First-principles data

With MACE-MPA-0 (machine-learned potential), we obtain for KLaCrO₃ (Imm2) (remark: not the ground state) a volume per atom of 15.7 Å³/atom. With PBE, we obtain for YRu₂P₂ (I4/mmm) a density ρ of 7.455 g/cc, an average nearest-neighbour interatomic distance of 2.502 Å, an a of 4.049 Å, a unit-cell parameter c of 9.593 Å and an average of the 4 shortest interatomic distances from the Ru site of 2.352 Å. Calculations on rock-salt scandium arsenide with PET-MAD-S 1.6 (machine-learned potential) yield a volume per atom of 20.6 Å³/atom. Experiment gives ScAs (Fm-3m) a volume of 20.39 Å³/atom (diffraction). With PBE, we obtain for Y₆FeNi (Pmc2₁) a volume per atom of 26.0 Å³/atom. Calculations on CdMgTe2 (P3m1) (-1.6% biaxial strain in the (0001) plane) with PBE+D3(BJ) yield a volume per atom of 33.0 Å³/atom. With PBE, we obtain for ordered W₀.₇₅Mo₀.₂₅ (P2/m) (+1.5% shear deformation between [001] and [010]) an energy difference ΔE with respect to the unstrained lattice of 1.603 meV/atom and a shear component of the stress tensor of 2.078 GPa. With PW91, we obtain for cubic SrRuO3 (Pm-3m) a net spin moment of 0.27 μB/atom. Measurements on SrRuO3 (orthorhombic distorted perovskite (GdFeO3 type), Pnma) find a saturation moment per atom of 0.28 μB (high-field magnetization). Calculations on ScGaAl₂O₆ (P3̄m1) with PBE yield an electron effective mass of 0.43 m_0. With revPBE, we obtain for ordered In₀.₅Al₀.₅N (P3m1) ((0001) plane strained biaxially by +0.5%) a volume per atom of 13.7 Å³/atom. With PBEsol, we obtain for Mn₂Co₃Pt (Cmmm) (remark: doubtful) a net spin moment of 1.69 μB/atom. Calculations on PbSnSeTe (R3m) (-3.6% biaxial strain in the (0001) plane) with PBEsol yield an a of 4.223 Å, a unit-cell parameter c of 22.29 Å, a density ρ of 7.706 g/cc, an average nearest-neighbour interatomic distance of 3.012 Å, a shortest Pb–neighbor distance in the first coordination shell of 3.050 Å and a longest Pb bond length in the first coordination shell of 3.165 Å. Calculations on InGa5P6 (R3) with GFN1-xTB (tight binding) yield a C44 of 30.37 GPa, a Poisson's ratio (Hill) of 0.277, a Vickers hardness (empirical model) of 5.636 GPa, a longitudinal wave velocity of the polycrystalline aggregate of 5.552 km s⁻¹, a polycrystalline shear wave velocity of 3.084 km s⁻¹ and a θ_D from elastic constants of 360.1 K. Calculations on rock-salt zinc telluride (Fm3̄m) with CHGNet 0.3.0 (machine-learned potential) yield a volume per atom of 24.2 Å³/atom. In the lab, ZnTe (F-43m) shows a volume of 28.22 Å³/atom (diffraction). Calculations on MgScS₂I (I4̄m2) with PBEsol yield an electron effective mass of 0.95 m_0. Calculations on Sc₂TaNbO₈ (I4̄) with PBE0 yield a calculated E_gap of 5.76 eV. With PBEsol, we obtain for Co₃Cu₂ (C2/m) a density of states within about 0.2 eV of the Fermi energy of 1.032 states/eV per atom, a spin polarisation in the vicinity of the Fermi level of -68.23 % and a maximum atom-resolved spin moment of 1.616 μB. With HSE06@PBE, we obtain for ordered Sn₀.₂₅Si₀.₇₅O₂ (C2/m) a calculated minimum direct band gap of 5.019 eV. With PBEsol, we obtain for a nanosheet of lead(II) oxide (PbO) an ionization potential of 4.57 eV. Calculations on Cd₂MnTe₃ (Cm) (+2% [010] uniaxial strain) with PBEsol (remark: doubtful) yield a hole effective mass m_h* harmonically averaged over directions of 0.850 m_0. With non-SCC DFTB (tight binding), we obtain for silica (SiO₂) (P1) ((001) plane strained biaxially by -2.4%) an energy difference ΔE with respect to the unstrained lattice of 3.161 meV/atom and an average in-plane stress (tensile positive) of -1.331 GPa. Calculations on In₂CeAs₂ (P3̄m1) with r²SCAN yield a net spin moment of 0.27 μB/atom. With mBJ, we obtain for PbZnO₂ (P4mm) (+2.4% [110] uniaxial strain) a calculated E_gap of 2.51 eV. Calculations on ordered In₀.₅Ga₀.₅Sb (P3m1) with PBE yield a volume per atom of 33.2 Å³/atom. With PBEsol, we obtain for Ga₂AlSb₃ (I4̄m2) a wavenumber of the lowest-lying optical phonon at the Brillouin zone centre (negative if imaginary) of 48.78 1/cm.